Relaxed structures from a DFT study of interstitial Co in Y3Al5O12 (Ia-3d)

They can include metastable forms and reference structures, such as a clean host or a free molecule. Learned potentials proposed many of the starting structures, and made any amorphous part.

A periodic cell (Al20CoO48Y12, charge +3), relaxed in r2SCAN with forces of up to 0.28 eV/Å left:
81
Lattice="6.0052 6.0052 -6.0052 6.0052 6.0052 6.0052 6.0052 -6.0052 -6.0052" pbc="T T T"
O 11.571 0.754 -10.194
Al 10.828 -0.762 -9.665
O 13.147 2.272 -8.606
O 10.843 3.332 -8.628
O 9.374 1.236 -8.374
Co 11.197 1.375 -8.403
Al 12.165 3.192 -7.457
O 8.384 3.385 -7.224
O 7.784 -0.369 -6.588
O 11.413 1.795 -6.536
O 6.622 -4.188 -6.389
O 12.661 4.295 -6.292
Al 9.033 -1.491 -6.039
Y 8.96 1.502 -5.992
Al 9.018 4.509 -6.014
Y 14.932 4.507 -6.044
Al 12.014 6.049 -5.959
O 6.61 1.814 -5.66
O 10.256 -0.34 -5.463
O 7.791 5.664 -5.408
O 13.808 6.422 -5.4
O 5.387 4.387 -5.243
O 8.432 -2.627 -4.79
O 14.35 2.587 -4.823
O 9.623 3.363 -4.799
Y 6.07 -2.9 -4.597
Al 6.085 2.927 -4.457
Y 12.003 3.019 -4.459
O 6.329 -0.605 -4.207
O 12.367 0.594 -4.225
O 11.678 5.405 -4.21
O 15.235 4.692 -3.698
O 8.621 1.202 -3.62
O 9.425 7.236 -3.597
O 4.801 2.428 -3.359
O 13.214 8.423 -3.373
O 7.246 3.614 -3.329
Al 7.492 -0.003 -3.016
Y 10.488 -0.007 -3.018
Y 4.476 0.097 -3.041
Al 9.045 2.985 -2.993
Al 14.935 2.959 -3.008
Y 7.675 5.957 -3.036
Al 10.576 6.02 -2.997
Y 13.571 6.011 -2.996
O 10.797 2.358 -2.638
O 13.195 3.598 -2.643
O 8.567 -1.268 -2.412
O 2.606 1.216 -2.397
O 9.447 4.786 -2.407
O 5.585 5.534 -2.026
O 6.365 0.604 -1.792
O 11.681 6.653 -1.79
Y 6.069 2.892 -1.472
Al 11.989 3.013 -1.518
Y 12.036 9.003 -1.53
O 8.438 2.623 -1.222
O 3.621 3.374 -1.247
O 9.631 8.669 -1.216
O 4.242 -0.388 -0.636
O 10.244 0.334 -0.589
O 7.776 6.35 -0.641
O 11.399 4.241 -0.403
Al 12.062 0.082 -0.088
Y 3.035 1.513 -0.016
Al 9.045 1.51 0.013
Y 9.038 4.501 -0.015
Al 6.04 5.977 0.041
Al 12 6.015 -0.034
Al 8.998 7.499 -0.03
O 6.591 4.211 0.307
O 5.388 1.788 0.384
O 10.226 6.395 0.586
O 9.621 2.672 1.213
Al 6.004 3.019 1.487
O 8.678 4.8 2.419
O 4.811 3.647 2.625
Al 3.084 3.005 2.97
Al 8.954 3.017 2.975
Al 7.499 5.99 3.002
O 6.365 5.372 4.232

A periodic cell (Al20CoO48Y12, charge +3, atomic moments summing to 1.9 μB), relaxed in r2SCAN with forces of up to 0.31 eV/Å left:
81
Lattice="6.0052 6.0052 -6.0052 6.0052 6.0052 6.0052 6.0052 -6.0052 -6.0052" pbc="T T T"
O 11.645 0.701 -10.125
Al 10.897 -0.871 -9.691
O 13.309 2.417 -8.652
O 10.825 3.223 -8.601
Co 11.011 1.263 -8.358
O 9.209 1.268 -8.335
Al 12.212 3.126 -7.496
O 8.352 3.406 -7.206
O 7.771 -0.385 -6.584
O 11.513 1.735 -6.555
O 6.622 -4.188 -6.38
O 12.645 4.279 -6.335
Al 9.043 -1.48 -6.051
Y 14.927 4.519 -6.058
Y 8.905 1.505 -5.962
Al 9.023 4.52 -6.014
O 6.606 1.783 -5.665
O 10.252 -0.314 -5.461
O 7.806 5.678 -5.4
O 13.789 6.415 -5.414
O 5.418 4.356 -5.289
O 8.45 -2.609 -4.813
O 14.355 2.599 -4.829
O 9.632 3.36 -4.809
Y 6.08 -2.923 -4.575
Al 6.114 2.909 -4.471
Y 12.002 3.016 -4.48
O 6.324 -0.628 -4.184
O 12.384 0.595 -4.22
O 11.661 5.392 -4.234
O 15.258 4.714 -3.712
O 8.599 1.23 -3.622
O 9.447 7.243 -3.61
O 4.808 2.468 -3.374
O 13.178 8.445 -3.38
O 7.238 3.644 -3.336
Al 7.492 0.004 -3.007
Y 10.492 0.015 -3.014
Y 4.48 0.125 -3.039
Al 9.045 3.002 -2.989
Al 14.932 2.978 -3.012
Y 7.686 6.022 -3.006
Al 10.57 6.013 -3.012
Y 13.541 5.987 -3.01
O 13.189 3.605 -2.652
O 10.797 2.364 -2.642
O 8.62 -1.203 -2.398
O 2.609 1.233 -2.406
O 9.44 4.789 -2.411
O 5.532 5.459 -2.001
O 6.36 0.629 -1.8
O 11.672 6.63 -1.795
Y 6.068 2.911 -1.469
Al 11.991 3.01 -1.516
Y 12.013 9.002 -1.533
O 3.624 3.382 -1.26
O 8.443 2.626 -1.217
O 9.661 8.679 -1.203
O 4.238 -0.38 -0.656
O 7.797 6.347 -0.648
O 10.263 0.346 -0.546
O 11.39 4.225 -0.389
Al 5.999 0.037 0.022
Y 3.04 1.528 -0.013
Al 9.036 1.506 0.024
Y 9.049 4.495 -0.005
Al 11.996 5.99 -0.038
Al 9.015 7.505 -0.029
Al 6.054 5.972 0.064
O 6.595 4.217 0.316
O 5.382 1.795 0.374
O 10.233 6.393 0.596
O 9.604 2.656 1.235
Al 5.977 3.029 1.484
O 8.694 4.805 2.433
O 4.795 3.667 2.622
Al 3.062 3.031 2.968
Al 8.909 3.03 2.989
Al 7.508 5.995 3.009
O 6.366 5.381 4.228
Al 6.08 6.079 5.915

A periodic cell (Al20CoO48Y12, charge +3, atomic moments summing to 3.9 μB), relaxed in r2SCAN with forces of up to 0.46 eV/Å left:
81
Lattice="6.0052 6.0052 -6.0052 6.0052 6.0052 6.0052 6.0052 -6.0052 -6.0052" pbc="T T T"
O 11.637 0.625 -10.163
Al 10.944 -0.975 -9.702
O 13.246 2.392 -8.653
Co 10.929 1.182 -8.392
O 9.215 1.291 -8.306
Al 12.149 3.138 -7.499
O 8.376 3.411 -7.213
O 7.785 -0.382 -6.612
O 11.473 1.74 -6.558
O 6.618 -4.182 -6.375
O 12.639 4.272 -6.329
Al 9.04 -1.483 -6.051
Y 14.918 4.511 -6.058
Al 9.029 4.525 -6.008
Y 8.913 1.505 -5.928
O 6.627 1.77 -5.683
O 10.254 -0.322 -5.466
O 7.809 5.675 -5.399
O 13.79 6.413 -5.406
O 5.428 4.302 -5.327
O 8.441 -2.605 -4.807
O 14.364 2.602 -4.818
O 9.639 3.364 -4.805
Y 6.077 -2.901 -4.571
Al 6.133 2.873 -4.478
Y 12.005 3.01 -4.481
O 6.347 -0.599 -4.211
O 12.37 0.615 -4.215
O 11.66 5.398 -4.229
O 15.273 4.73 -3.699
O 8.611 1.224 -3.616
O 9.437 7.247 -3.606
O 4.819 2.498 -3.371
O 7.26 3.619 -3.358
O 13.199 8.454 -3.37
Al 7.495 0.003 -3.006
Y 10.489 0.007 -2.999
Y 4.488 0.072 -3.023
Al 9.051 3.003 -2.984
Al 14.94 2.979 -3.007
Y 7.686 6.015 -3.015
Al 10.563 6.018 -3.011
Y 13.521 5.984 -3.024
O 13.195 3.608 -2.653
O 4.814 -2.59 -2.624
O 10.798 2.366 -2.637
O 8.608 -1.217 -2.399
O 2.627 1.233 -2.401
O 9.437 4.792 -2.406
O 5.601 5.37 -2.012
O 6.363 0.623 -1.8
O 11.669 6.635 -1.8
Y 6.075 2.928 -1.463
Al 11.995 3.013 -1.517
Y 12.012 9.009 -1.527
O 3.624 3.379 -1.254
O 8.447 2.63 -1.21
O 9.641 8.671 -1.211
O 4.239 -0.366 -0.636
O 10.254 0.338 -0.551
O 7.791 6.355 -0.64
O 11.393 4.231 -0.394
Al 12.079 0.079 -0.072
Al 5.999 0.042 0.022
Y 3.038 1.529 -0.011
Al 9.038 1.506 0.03
Y 9.044 4.502 -0.01
Al 12.005 5.993 -0.044
Al 9.014 7.506 -0.021
Al 6.056 5.976 0.067
O 6.603 4.222 0.336
O 5.39 1.803 0.38
O 10.239 6.397 0.596
O 9.61 2.652 1.251
Al 5.985 3.031 1.496
O 8.658 4.836 2.399
O 4.793 3.661 2.631
Al 3.046 3.025 2.973
Al 8.914 3.108 2.979
Al 7.499 6.024 3.011
O 6.369 5.393 4.232

A periodic cell (Al20CoO48Y12, charge +1, atomic moments summing to 2 μB), relaxed in r2SCAN with forces of up to 0.19 eV/Å left:
81
Lattice="6.0052 6.0052 -6.0052 6.0052 6.0052 6.0052 6.0052 -6.0052 -6.0052" pbc="T T T"
O 11.628 0.179 -10.163
Co 10.679 1.731 -9.923
Al 10.48 -0.304 -8.847
O 13.273 2.41 -8.652
O 9.414 1.099 -8.381
Al 12 2.968 -7.543
O 8.422 3.374 -7.22
O 7.802 -0.394 -6.584
O 11.408 1.772 -6.391
O 12.581 4.198 -6.403
O 6.575 -4.179 -6.238
Al 9.088 -1.475 -6.025
Y 9.014 1.502 -5.991
Al 9.017 4.507 -6.001
Y 15.002 4.489 -5.993
Al 6.011 5.961 -6.003
Al 11.996 5.978 -6.005
O 6.626 1.804 -5.653
O 10.252 -0.342 -5.38
O 7.81 5.644 -5.411
O 13.768 6.337 -5.401
O 8.571 -2.602 -4.776
O 14.377 2.611 -4.78
O 9.62 3.374 -4.793
Y 6.414 -2.601 -4.537
Al 6 3 -4.506
Y 12.002 3.001 -4.496
O 6.403 -0.445 -4.21
O 12.375 0.627 -4.198
O 11.631 5.38 -4.218
O 8.661 1.235 -3.613
O 15.298 4.699 -3.596
O 9.391 7.216 -3.599
O 4.788 2.392 -3.366
O 7.219 3.604 -3.385
O 13.191 8.385 -3.308
Y 10.509 0.01 -2.99
Y 4.492 0.058 -3.01
Al 7.532 0.072 -2.954
Al 9.008 3.01 -3.014
Al 14.967 2.967 -2.986
Y 7.523 5.995 -2.98
Al 10.509 5.992 -3.003
Y 13.483 5.986 -2.998
Al 9.071 8.996 -2.959
O 4.796 -2.458 -2.765
O 10.78 2.39 -2.609
O 13.192 3.574 -2.592
O 8.627 -1.2 -2.395
O 9.373 4.787 -2.392
O 2.623 1.235 -2.347
O 6.367 0.618 -1.764
O 11.633 6.609 -1.79
O 5.687 5.301 -1.687
Y 6.039 2.978 -1.476
Al 11.972 2.984 -1.459
Y 11.983 8.996 -1.481
O 8.379 2.632 -1.255
O 3.632 3.388 -1.228
O 9.614 8.633 -1.197
O 4.221 -0.377 -0.628
O 10.207 0.388 -0.569
O 7.79 6.378 -0.599
O 11.394 4.255 -0.352
Y 3.039 1.494 0.015
Al 8.922 1.49 -0.039
Y 9.001 4.527 -0.027
Al 6.028 5.997 0.045
Al 11.996 6.071 -0.027
Al 8.995 7.509 0.012
O 11.376 10.175 0.329
O 5.396 1.78 0.395
O 6.637 4.205 0.424
O 10.221 6.392 0.613
O 9.294 2.699 1.199
Al 6.001 2.994 1.529
O 8.62 4.859 2.438
O 4.808 3.62 2.674
Al 8.858 3.13 3.019
Al 7.487 6.054 3.035
O 6.368 5.432 4.24

A periodic cell (Al20CoO48Y12, charge -1), relaxed in r2SCAN with forces of up to 0.18 eV/Å left:
81
Lattice="6.0052 6.0052 -6.0052 6.0052 6.0052 6.0052 6.0052 -6.0052 -6.0052" pbc="T T T"
O 11.536 0.189 -10.278
Co 11.02 1.878 -9.647
Al 10.474 -0.115 -8.856
O 13.479 2.575 -8.542
O 9.245 1.117 -8.269
Al 12.004 2.851 -7.601
O 8.384 3.395 -7.21
O 7.779 -0.441 -6.548
O 6.669 -4.185 -6.355
O 12.559 4.165 -6.422
O 11.383 1.765 -6.321
Al 9.096 -1.491 -6.029
Y 8.994 1.501 -5.985
Al 9 4.519 -5.998
Y 15.036 4.493 -6.001
Al 12.007 5.956 -6.02
O 6.618 1.784 -5.652
O 10.244 -0.35 -5.369
O 7.803 5.665 -5.407
O 13.788 6.318 -5.411
O 8.65 -2.622 -4.773
O 14.408 2.634 -4.8
O 9.603 3.392 -4.792
Y 6.436 -2.694 -4.563
Al 5.997 3.004 -4.517
Y 12.001 3.014 -4.534
O 6.401 -0.456 -4.191
O 12.39 0.624 -4.198
O 11.61 5.379 -4.224
O 8.656 1.252 -3.607
O 15.33 4.746 -3.56
O 9.419 7.233 -3.61
O 4.792 2.387 -3.382
O 7.208 3.591 -3.39
O 13.195 8.369 -3.339
Y 4.504 -0.005 -3.003
Al 7.545 0.061 -2.954
Y 10.527 0.057 -2.984
Al 8.983 3.046 -3.01
Al 10.479 5.98 -2.996
Y 13.476 5.962 -2.994
Y 7.376 6.203 -2.991
Al 9.156 9.035 -2.961
O 4.738 -2.389 -2.661
O 10.779 2.421 -2.631
O 13.205 3.581 -2.631
O 8.711 -1.142 -2.379
O 2.652 1.222 -2.395
O 9.323 4.809 -2.378
O 6.375 0.603 -1.765
O 11.631 6.581 -1.786
O 5.626 5.276 -1.683
Y 6.031 3 -1.51
Al 11.989 2.998 -1.487
Y 12.026 8.99 -1.488
O 8.388 2.618 -1.233
O 3.621 3.359 -1.232
O 9.713 8.63 -1.18
O 4.214 -0.37 -0.619
O 10.226 0.399 -0.61
O 7.776 6.397 -0.584
O 11.377 4.241 -0.38
Y 3.048 1.494 0.009
Al 8.97 1.485 -0.004
Y 9.004 4.5 -0.008
Al 6.013 5.997 0.036
Al 11.995 6.032 -0.01
Al 9.014 7.51 -0.003
O 11.398 10.166 0.301
O 5.423 1.778 0.374
O 6.636 4.208 0.405
O 10.215 6.372 0.614
O 9.389 2.641 1.23
Al 6.021 2.989 1.51
O 8.605 4.814 2.424
O 4.865 3.646 2.67
Al 8.901 3.05 3.02
Al 7.505 6.037 3.021
Al 8.997 8.989 3.003
O 6.382 5.435 4.229
Al 6.01 5.992 5.989

A periodic cell (Al20CoO48Y12, atomic moments summing to 1 μB), relaxed in r2SCAN with forces of up to 0.14 eV/Å left:
81
Lattice="6.0052 6.0052 -6.0052 6.0052 6.0052 6.0052 6.0052 -6.0052 -6.0052" pbc="T T T"
O 11.691 0.235 -10.196
Co 10.762 1.805 -10.075
Al 10.476 -0.117 -8.879
O 13.307 2.425 -8.629
O 9.289 1.119 -8.257
Al 12.001 2.961 -7.554
O 8.396 3.388 -7.192
O 7.779 -0.435 -6.536
O 6.697 -4.188 -6.352
O 11.415 1.775 -6.386
O 12.59 4.197 -6.408
Al 9.095 -1.486 -6.016
Y 8.989 1.496 -5.98
Al 9.032 4.508 -5.991
Y 15.037 4.504 -5.984
Al 6.043 5.991 -6.015
Al 12.014 5.984 -6.005
O 6.623 1.797 -5.641
O 10.25 -0.338 -5.376
O 7.836 5.647 -5.404
O 13.784 6.329 -5.405
O 8.61 -2.627 -4.772
O 14.404 2.635 -4.786
O 9.63 3.369 -4.787
Y 6.401 -2.677 -4.571
Al 6.009 3.013 -4.503
Y 12.012 3.004 -4.514
O 6.391 -0.467 -4.193
O 12.389 0.633 -4.203
O 11.633 5.384 -4.221
O 8.662 1.234 -3.594
O 15.349 4.748 -3.579
O 9.41 7.217 -3.585
O 4.803 2.397 -3.369
O 7.229 3.608 -3.377
O 13.174 8.382 -3.296
Y 4.499 0.019 -3.001
Y 10.522 0.013 -2.985
Al 7.532 0.059 -2.954
Al 2.997 2.993 -2.993
Al 9.019 3.011 -3.001
Y 7.524 6.015 -2.981
Al 10.518 5.988 -2.994
Y 13.494 5.975 -2.985
Al 9.081 9.001 -2.959
O 4.771 -2.455 -2.716
O 10.8 2.397 -2.624
O 13.213 3.598 -2.624
O 8.645 -1.195 -2.39
O 2.653 1.239 -2.38
O 9.377 4.787 -2.39
O 6.375 0.622 -1.762
O 11.641 6.597 -1.775
O 5.661 5.352 -1.711
Y 6.032 3 -1.487
Al 12.003 2.993 -1.483
Y 11.995 9 -1.477
O 8.399 2.631 -1.241
O 3.641 3.38 -1.225
O 9.636 8.636 -1.19
O 4.237 -0.381 -0.624
O 10.228 0.397 -0.59
O 7.798 6.381 -0.592
O 11.385 4.242 -0.375
Y 3.05 1.49 0.005
Al 8.952 1.494 -0.012
Y 9.012 4.515 -0.004
Al 6.024 6.008 0.032
Al 12 6.046 -0.007
Al 9.009 7.511 0.015
O 11.4 10.191 0.332
O 5.416 1.788 0.39
O 6.625 4.216 0.41
O 10.223 6.383 0.619
O 9.24 2.703 1.239
Al 6.01 3.001 1.531
O 8.619 4.839 2.456
O 4.82 3.633 2.678
Al 7.503 6.056 3.032
Al 8.876 3.076 3.057
O 6.381 5.435 4.234

A periodic cell (Al20CoO48Y12, charge +2, atomic moments summing to 2.9 μB), relaxed in r2SCAN with forces of up to 0.34 eV/Å left:
81
Lattice="6.0052 6.0052 -6.0052 6.0052 6.0052 6.0052 6.0052 -6.0052 -6.0052" pbc="T T T"
O 11.664 0.624 -10.189
Al 10.927 -0.931 -9.671
O 13.252 2.417 -8.65
Co 10.993 1.214 -8.404
O 9.173 1.332 -8.321
Al 12.122 3.15 -7.508
O 8.345 3.451 -7.197
O 7.78 -0.388 -6.605
O 11.479 1.761 -6.536
O 6.621 -4.184 -6.374
O 12.643 4.273 -6.328
Al 6.067 -5.926 -6.06
Al 9.034 -1.488 -6.051
Y 14.919 4.511 -6.051
Y 8.932 1.512 -5.997
Al 9.028 4.531 -5.992
O 6.624 1.775 -5.693
O 10.255 -0.33 -5.483
O 7.81 5.679 -5.39
O 13.795 6.418 -5.405
O 5.418 4.307 -5.306
O 8.438 -2.606 -4.803
O 14.364 2.594 -4.82
O 9.655 3.357 -4.814
Y 6.054 -2.911 -4.554
Al 6.12 2.869 -4.477
Y 12.01 3.01 -4.487
O 6.355 -0.591 -4.219
O 12.366 0.605 -4.225
O 11.666 5.405 -4.225
O 15.267 4.715 -3.701
O 8.63 1.212 -3.627
O 9.432 7.247 -3.599
O 4.815 2.469 -3.369
O 7.286 3.575 -3.378
O 13.173 8.467 -3.375
Y 4.485 0.014 -3.003
Al 7.5 0.008 -3.012
Y 10.489 0.006 -3.008
Al 9.054 2.99 -2.997
Al 14.946 2.961 -3.01
Y 7.663 5.998 -3.005
Al 10.566 6.019 -3.01
Y 13.556 6.009 -3.003
O 13.199 3.593 -2.651
O 4.805 -2.446 -2.615
O 10.802 2.364 -2.637
O 8.611 -1.211 -2.395
O 2.626 1.212 -2.404
O 9.438 4.787 -2.415
O 5.649 5.265 -2.015
O 6.368 0.611 -1.797
O 11.668 6.633 -1.794
Y 6.072 2.942 -1.474
Al 11.997 3.012 -1.513
Y 12.014 9.018 -1.532
O 3.605 3.367 -1.253
O 8.452 2.627 -1.209
O 9.647 8.675 -1.203
O 4.238 -0.356 -0.611
O 10.249 0.337 -0.553
O 7.795 6.355 -0.645
O 11.392 4.228 -0.39
Al 6.005 0.045 0.03
Y 3.036 1.529 -0.007
Al 9.044 1.508 0.033
Y 9.037 4.499 -0.002
Al 6.047 5.977 0.035
Al 12.005 5.993 -0.038
Al 9.017 7.502 -0.022
O 6.607 4.225 0.336
O 5.387 1.809 0.374
O 10.234 6.387 0.598
O 9.626 2.655 1.247
Al 5.975 3.04 1.488
O 8.634 4.814 2.392
O 4.782 3.668 2.625
Al 3.037 3.026 2.979
Al 8.919 3.07 3.005
Al 7.492 6.01 3.005
O 6.359 5.4 4.237

A periodic cell (Al20CoO48Y12, charge +4, atomic moments summing to 1 μB), relaxed in r2SCAN with forces of up to 0.40 eV/Å left:
81
Lattice="6.0052 6.0052 -6.0052 6.0052 6.0052 6.0052 6.0052 -6.0052 -6.0052" pbc="T T T"
O 11.534 0.77 -10.11
Al 10.848 -0.823 -9.662
O 13.098 2.243 -8.615
O 10.83 3.313 -8.622
O 9.408 1.242 -8.398
Co 11.148 1.371 -8.391
Al 12.177 3.221 -7.473
O 8.397 3.362 -7.225
O 7.791 -0.36 -6.602
O 11.429 1.779 -6.59
O 6.609 -4.198 -6.374
O 12.66 4.293 -6.283
Al 9.038 -1.488 -6.046
Al 9.023 4.507 -6.018
Y 14.929 4.51 -6.04
Al 12.009 6.047 -5.96
Y 8.924 1.499 -5.929
O 6.611 1.81 -5.654
O 10.253 -0.326 -5.459
O 7.785 5.66 -5.41
O 13.804 6.421 -5.402
O 5.41 4.398 -5.249
O 8.433 -2.621 -4.788
O 14.354 2.591 -4.821
O 9.626 3.359 -4.797
Y 6.077 -2.887 -4.609
Al 6.101 2.93 -4.456
Y 12.012 3.022 -4.448
O 6.328 -0.608 -4.209
O 12.365 0.605 -4.236
O 11.671 5.402 -4.208
O 15.234 4.706 -3.696
O 8.613 1.207 -3.616
O 9.418 7.241 -3.594
O 4.805 2.465 -3.359
O 13.226 8.413 -3.369
O 7.243 3.632 -3.318
Y 4.471 0.129 -3.056
Al 7.488 -0.008 -3.015
Y 10.489 -0.004 -3.02
Al 9.053 2.99 -2.979
Al 14.933 2.969 -3.002
Y 7.689 5.959 -3.022
Al 10.571 6.023 -2.997
Y 13.54 5.989 -3.012
O 10.799 2.348 -2.639
O 13.192 3.601 -2.639
O 8.559 -1.278 -2.413
O 2.603 1.227 -2.397
O 9.448 4.787 -2.404
O 5.553 5.546 -2.009
O 6.359 0.601 -1.797
O 11.679 6.655 -1.793
Y 6.082 2.871 -1.46
Al 11.986 3.003 -1.517
Y 12.034 8.985 -1.533
O 8.446 2.618 -1.219
O 3.629 3.376 -1.248
O 9.623 8.672 -1.224
O 4.241 -0.392 -0.646
O 10.26 0.33 -0.569
O 7.772 6.349 -0.641
O 11.403 4.24 -0.406
Y 3.037 1.516 -0.016
Al 9.049 1.506 0.019
Y 9.047 4.501 -0.021
Al 11.996 6.013 -0.041
Al 8.998 7.501 -0.032
Al 6.047 5.954 0.052
O 6.599 4.203 0.309
O 5.385 1.781 0.391
O 10.229 6.401 0.583
O 9.618 2.669 1.224
Al 6.013 3.01 1.487
O 8.681 4.817 2.41
O 4.825 3.652 2.622
Al 3.116 3.015 2.956
Al 8.935 3.062 2.963
Al 7.502 6.005 2.989
O 6.374 5.359 4.207
Al 6.078 6.063 5.871

A periodic cell (Al20CoO48Y12, charge +4, atomic moments summing to 2.9 μB), relaxed in r2SCAN with forces of up to 0.11 eV/Å left:
81
Lattice="6.0052 6.0052 -6.0052 6.0052 6.0052 6.0052 6.0052 -6.0052 -6.0052" pbc="T T T"
O 11.593 0.684 -10.074
Al 10.922 -0.956 -9.706
O 13.307 2.4 -8.658
O 10.832 3.175 -8.607
Co 10.947 1.218 -8.352
O 9.222 1.237 -8.285
Al 12.223 3.112 -7.498
O 8.389 3.383 -7.227
O 7.777 -0.382 -6.588
O 11.487 1.718 -6.582
O 6.612 -4.196 -6.37
O 12.638 4.269 -6.34
Y 14.923 4.514 -6.061
Al 9.048 -1.48 -6.047
Al 9.028 4.521 -6.024
Y 8.892 1.504 -5.902
O 6.614 1.777 -5.665
O 10.25 -0.309 -5.446
O 7.799 5.676 -5.41
O 13.786 6.41 -5.421
O 5.438 4.349 -5.322
O 8.448 -2.612 -4.813
O 14.357 2.607 -4.823
O 9.621 3.371 -4.8
Y 6.096 -2.919 -4.569
Al 6.14 2.911 -4.481
Y 12.004 3.019 -4.478
O 6.326 -0.634 -4.184
O 12.382 0.615 -4.218
O 11.658 5.386 -4.235
O 15.26 4.737 -3.706
O 8.586 1.241 -3.608
O 9.446 7.238 -3.616
O 4.821 2.536 -3.38
O 13.196 8.438 -3.38
O 7.221 3.686 -3.329
Y 4.488 0.165 -3.059
Al 7.491 -0.004 -3.003
Y 10.49 0.012 -3.008
Al 9.051 3.015 -2.978
Al 14.927 2.999 -3.008
Y 7.684 6.042 -3.006
Al 10.571 6.014 -3.012
Y 13.517 5.976 -3.036
O 10.797 2.366 -2.645
O 13.185 3.613 -2.647
O 8.62 -1.208 -2.401
O 2.615 1.252 -2.406
O 9.437 4.798 -2.404
O 5.502 5.499 -1.984
O 6.356 0.63 -1.804
O 11.677 6.629 -1.8
Y 6.091 2.885 -1.458
Al 11.988 3.005 -1.514
Y 12.003 8.988 -1.538
O 3.639 3.395 -1.261
O 8.447 2.63 -1.215
O 9.658 8.674 -1.208
O 4.238 -0.382 -0.67
O 7.786 6.351 -0.64
O 10.268 0.344 -0.546
O 11.393 4.222 -0.387
Al 5.994 0.029 0.016
Y 3.048 1.532 -0.019
Al 9.039 1.505 0.026
Y 9.052 4.501 -0.012
Al 11.998 5.986 -0.044
Al 9.012 7.511 -0.026
Al 6.058 5.967 0.093
O 6.594 4.216 0.318
O 5.385 1.786 0.379
O 10.237 6.402 0.592
O 9.594 2.654 1.249
Al 5.98 3.021 1.487
O 8.706 4.833 2.424
O 4.802 3.66 2.624
Al 3.069 3.03 2.966
Al 8.893 3.084 2.961
Al 7.513 6.017 3.004
O 6.378 5.371 4.208
Al 6.086 6.062 5.877

A periodic cell (Al20CoO48Y12, charge +4, atomic moments summing to 4.8 μB), relaxed in r2SCAN with forces of up to 0.13 eV/Å left:
81
Lattice="6.0052 6.0052 -6.0052 6.0052 6.0052 6.0052 6.0052 -6.0052 -6.0052" pbc="T T T"
O 11.581 0.635 -10.119
Al 10.937 -1.021 -9.682
O 13.276 2.384 -8.667
O 10.825 3.305 -8.613
Co 10.944 1.22 -8.415
O 9.227 1.262 -8.299
Al 12.205 3.131 -7.507
O 8.395 3.388 -7.229
O 7.786 -0.38 -6.608
O 11.472 1.721 -6.606
O 6.609 -4.188 -6.357
O 12.638 4.267 -6.331
Al 9.049 -1.482 -6.053
Y 14.922 4.513 -6.053
Al 9.031 4.522 -6.015
Y 8.903 1.502 -5.894
O 6.628 1.77 -5.68
O 10.252 -0.312 -5.458
O 7.801 5.67 -5.402
O 13.785 6.412 -5.412
O 5.435 4.318 -5.323
O 8.447 -2.604 -4.81
O 14.36 2.606 -4.816
O 9.633 3.365 -4.803
Y 6.11 -2.881 -4.573
Al 6.147 2.883 -4.483
Y 12.006 3.011 -4.48
O 6.341 -0.607 -4.203
O 12.37 0.619 -4.224
O 11.656 5.39 -4.232
O 15.261 4.74 -3.691
O 8.599 1.235 -3.607
O 9.437 7.24 -3.612
O 4.823 2.543 -3.376
O 13.198 8.446 -3.371
O 7.244 3.653 -3.347
Al 7.493 0.002 -3
Y 10.491 0.005 -2.999
Y 4.488 0.134 -3.041
Al 9.053 3.01 -2.976
Al 14.925 2.993 -3.004
Y 7.678 6.022 -3.005
Al 10.567 6.018 -3.011
Y 13.509 5.978 -3.039
O 10.796 2.362 -2.641
O 13.182 3.611 -2.647
O 8.609 -1.217 -2.399
O 2.618 1.248 -2.403
O 9.437 4.797 -2.405
O 5.558 5.417 -1.982
O 6.357 0.628 -1.802
O 11.674 6.635 -1.802
Y 6.088 2.91 -1.455
Al 11.985 3.004 -1.513
Y 11.999 8.998 -1.53
O 3.63 3.385 -1.258
O 8.45 2.632 -1.208
O 9.647 8.673 -1.21
O 4.237 -0.375 -0.657
O 7.789 6.352 -0.638
O 10.259 0.339 -0.548
O 11.394 4.23 -0.392
Al 5.994 0.034 0.016
Y 3.045 1.528 -0.015
Al 9.038 1.505 0.031
Y 9.048 4.504 -0.011
Al 12 5.996 -0.049
Al 9.011 7.511 -0.021
Al 6.06 5.96 0.074
O 6.606 4.214 0.335
O 5.386 1.792 0.381
O 10.24 6.405 0.595
O 9.608 2.647 1.262
Al 5.982 3.022 1.493
O 8.681 4.848 2.407
O 4.798 3.659 2.628
Al 3.061 3.025 2.971
Al 8.889 3.119 2.959
Al 7.501 6.03 3.005
O 6.378 5.383 4.223
Al 6.073 6.069 5.913
